Calculated properties

Experiment gives TiMnO3 (R-3) a volume of 10.89 Å³/atom (diffraction). According to DFT-PBE, TiMnO3-I (remark: not the ground state) has a cell volume per atom of 11.0 Å^3/atom.
According to MACE-MPA-0 (machine-learned potential), orthorhombic Co2NiCu (No. 44) has a cell volume per atom of 11.2 Å^3/atom.
At the DFT (LDA) level, monoclinic In3GaPAs3 (No. 6) shows a cell volume per atom of 25.5 Å^3/atom.
According to EAM (force field), orthorhombic Fe2Pt3Ni3 (No. 65) (+1.5% uniaxial strain along [010]) has a cell volume per atom of 12.2 Å^3/atom.
Experimentally, CO2 (Pa-3) has a volume of 14.82 Å³/atom (150 K, diffraction). According to DFT-PBEsol, hexagonal CO2 (No. 194) has a cell volume per atom of 10.5 Å^3/atom.
According to PET-OMAD-S (machine-learned potential), tetragonal YMo4N5 (No. 123) (-1.5% uniaxial strain along [001]) has a cell volume per atom of 17.6 Å^3/atom.
As measured, unstrained Ti3Au (Pm-3n) has a volume of 16.54 Å³/atom (diffraction). According to DFT-PBEsol, β-Ti3Au (No. 223) (-0.8% biaxial strain in the (001) plane) has a cell volume per atom of 15.8 Å^3/atom.
According to MACE-MPA-0 (machine-learned potential), orthorhombic MgSiN2 (Pna21) (+1% biaxial strain in the (010) plane) has a cell volume per atom of 11.0 Å^3/atom.
In experiments on Sr2FeTaO6 (P21/c), the volume is 12.57 Å³/atom (diffraction). At the DFT-PBEsol level, Sr2FeTaO6 (P4/mmm) (remark: doubtful) shows a cell volume per atom of 12.3 Å^3/atom.
At the SevenNet-l3i5 (machine-learned potential) level, orthorhombic K2TaNbO6 (No. 38) shows a cell volume per atom of 13.4 Å^3/atom.
Experimentally, unstrained Fe3O4 (Fd-3m) has a volume of 10.56 Å³/atom (diffraction). According to CHGNet 0.3.0 (machine-learned potential), inverse spinel Fe3O4 (+1.2% uniaxial strain along [111]) (remark: not the ground state) has a cell volume per atom of 11.2 Å^3/atom.
At the GFN1-xTB (tight binding) level, rhombohedral In2PAs (No. 160) shows a cell volume per atom of 27.2 Å^3/atom.
At the SevenNet-0 (machine-learned potential) level, orthorhombic BaSrSnZrO6 (No. 47) shows a cell volume per atom of 14.7 Å^3/atom.
At the DFT-PBE level, monoclinic GeSi3 (No. 12) shows a cell volume per atom of 21.2 Å^3/atom.
According to DFT (r2SCAN), rhombohedral Ge2SSe (No. 166) has a cell volume per atom of 20.9 Å^3/atom.
As measured, LiH (Fm-3m) has a volume of 8.16 Å³/atom (diffraction). According to SCAN, rock-salt LiH has a cell volume per atom of 8.1 Å^3/atom.
In the lab, SrO (Fm-3m) shows a volume of 17.19 Å³/atom (298 K, diffraction). According to DFT-PBEsol, rock-salt SrO has a cell volume per atom of 16.9 Å^3/atom.
According to DFT-PBEsol, normal spinel Mg2TiO4 (at 10 GPa) has a cell volume per atom of 9.9 Å^3/atom.
At the PET-OMat-S (machine-learned potential) level, rhombohedral NaInClI (No. 160) (at 2 GPa) shows a cell volume per atom of 30.4 Å^3/atom.
According to DFT-PBE, SnGe3O8 (Cmmm) (-1.5% uniaxial strain along [001]) has a cell volume per atom of 10.4 Å^3/atom.
According to DFT (r2SCAN), tetragonal HfTiO4 (No. 115) has a cell volume per atom of 10.5 Å^3/atom.
At the EAM (force field) level, tetragonal TiMo5 (No. 123) (+2% uniaxial strain along [100]) shows a cell volume per atom of 16.0 Å^3/atom.
At the DFT-PBEsol level, CePdGa6 (P4/mmm) (-1% biaxial strain in the (100) plane) shows a cell volume per atom of 18.1 Å^3/atom.
Experimentally, unstrained BN (P63/mmc) has a volume of 9.04 Å³/atom (diffraction). At the GFN1-xTB (tight binding) level, h-BN (No. 194) (-0.75% biaxial strain in the (0001) plane) shows a cell volume per atom of 9.1 Å^3/atom.
According to PET-OMAD-S (machine-learned potential), tetragonal ScIn2AlN4 (No. 99) (+1.6% uniaxial strain along [110]) has a cell volume per atom of 11.4 Å^3/atom.
As measured, unstrained RbLaS2 (R-3m) has a volume of 30.54 Å³/atom (293 K, diffraction). According to MACE-MPA-0+D3(BJ) (machine-learned potential), rhombohedral RbLaS2 (No. 166) (+0.8% uniaxial strain along [0001]) has a cell volume per atom of 30.2 Å^3/atom.
At the DFT-PBEsol level, orthorhombic PbMgSSe (No. 25) shows a cell volume per atom of 24.9 Å^3/atom.
At the MACE-MPA-0 (machine-learned potential) level, monoclinic TiTa2NbC4 (No. 10) (-0.8% uniaxial strain along [010]) shows a cell volume per atom of 10.9 Å^3/atom.
At the DFT-PBEsol level, monoclinic YScSi2O7 (No. 5) (+3% biaxial strain in the (010) plane) shows a cell volume per atom of 12.4 Å^3/atom.
At the DFT-PBE level, CuPt-ordered InGaSb2 (R3m) shows a cell volume per atom of 33.6 Å^3/atom.
When unstrained NbN (P-6m2) is measured, the volume is 10.44 Å³/atom (diffraction). At the DFT (r2SCAN) level, WC-type NbN (No. 187) (-2.4% biaxial strain in the (10-10) plane) shows a cell volume per atom of 10.5 Å^3/atom.
At the DFT-PBEsol level, In3Al2P3As2 (Cm) (-1.5% biaxial strain in the (001) plane) shows a cell volume per atom of 23.8 Å^3/atom.